DFT results

Calculations on La2Mg3O6 in #160 with GGA-PBEsol yield an atomic volume of 15.1 Å3/atom.
Calculations on InGa3As2Sb2 in Pmm2 with r²SCAN yield a unit-cell parameter a of 4.255 Å, a cell parameter along the b axis of 8.489 Å, a lattice parameter c of 6.024 Å, a mass density of 5.475 g/cm^3 and a mean distance to the closest neighbouring atom of 2.558 Å.
With GGA-PBEsol, we obtain for SnY4SbS2 in #10 an electronic DOS in a window of about ±0.2 eV centered on the Fermi energy of 0.426 states/eV per atom.
Calculations on CdHg4Te5 in I-4 with HSE yield a formation enthalpy of -0.34 eV/atom.
With r²SCAN, we obtain for BiPbPO6 in #149 (at the lattice parameters of BaBiPO6) an incompressibility of 81 GPa.
Calculations on TiLiCs2Cl6 in #164 with HSE yield a calculated bandgap of 2.60 eV.
Calculations on Bi5Cu4U2 in #139 with PBEsol+D3(BJ) (remark: not the ground state) yield an atomic volume of 21.1 Å3/atom.
Calculations on MoNb8 in #139 with PET-OMat-S (machine-learned potential) (remark: without LO-TO splitting) yield a highest-frequency Γ mode without LO–TO splitting of 192 cm^-1.
Calculations on W3As4 in #139 with r²SCAN yield an electronic DOS in a window of about ±0.2 eV centered on the Fermi energy of 0.522 states/eV per atom.
With TPSS, we obtain for nickel (Ni) (uniaxial strain ∥ [111]: +1.5%) an atomic volume of 10.6 Å3/atom. In the lab, unstrained Ni (Fm-3m) shows a volume of 10.94 Å³/atom (diffraction).
With BEEF-vdW, we obtain for NiPt5Co4 in #123 (under an applied pressure of 1.5 GPa) an atomic volume of 13.6 Å3/atom.
Calculations on Al5As4Sb in #82 with GFN1-xTB (tight binding) yield a G_VRH of 25.99 GPa, a VRH-averaged elastic modulus E of 69.18 GPa, a C11 of 96.79 GPa, a C12 of 50.29 GPa, a C13 of 57.45 GPa and a C33 of 89.27 GPa.